DFT results

ordered SnS$_{1.25}$Se$_{0.75}$ (R3m, no. 160) | PET-OMat-S (machine-learned potential) | energy of formation -0.37 eV per atom
SiO$_{2}$ (silica) (Cc, no. 9) | GGA-PBEsol | energy of formation -2.88 eV per atom [observed: formation enthalpy -907.4 kJ/mol (298.15 K, assessed thermochemical data)]
In$_{3}$Ga$_{3}$PAs$_{5}$ (Pmm2, no. 25) | rSCAN (remark: doubtful: it includes the strain energy of another functional's geometry) | energy of formation -0.40 eV per atom
SnPS$_{3}$ (R$\bar{3}$, no. 148), atomically thin sheet, 1L | rev-vdW-DF2 | energy of formation -0.37 eV per atom
HfZrSn$_{2}$S$_{8}$ (Pm, no. 6), atomically thin sheet, 1L | PET-OMat-S+D3(BJ) (machine-learned potential) | energy of formation -1.01 eV per atom
HfTiZr$_{2}$Si$_{4}$O$_{16}$ (C2, no. 5) | GGA-PBE | energy of formation -2.95 eV per atom
CuBiOTe (P4/nmm, no. 129) | MACE-MPA-0 (machine-learned potential) | energy of formation -0.65 eV per atom
monoclinic cobalt monogermanide | GGA-PBEsol (remark: doubtful: it includes the strain energy of another functional's geometry) | energy of formation -0.29 eV per atom
alpha-Si3N4 (P31c) | PBE+D3 (remark: doubtful: it includes the strain energy of another functional's geometry) | energy of formation -1.17 eV per atom [observed: formation enthalpy -850.9 kJ/mol (α)]
NaSi$_{2}$N$_{3}$ (Cmc2$_{1}$, no. 36) | LDA (remark: doubtful: it includes the strain energy of another functional's geometry) | energy of formation -1.41 eV per atom
Bi$_{2}$NbVO$_{8}$ (I$\bar{4}$m2, no. 119) | GGA-PBEsol | energy of formation -2.03 eV per atom
InGa$_{5}$As$_{6}$ (P31m, no. 157) | GGA-PBEsol | energy of formation -0.28 eV per atom
CrZnTe2 (R-3m) | PET-OMat-S (machine-learned potential) (remark: not the ground state) | energy of formation -0.12 eV per atom
NaYS2 (R-3m) | GGA-PBE | energy of formation -1.87 eV per atom
cubic gallium nitride | SevenNet-0 (machine-learned potential) | energy of formation -0.51 eV per atom [observed: GaN (P63mc): formation enthalpy -37.7 kcal/mol (N2 equilibrium pressure)]
In5B2AlP8 (Pm) | PET-OMAD-S (machine-learned potential) | energy of formation -0.07 eV per atom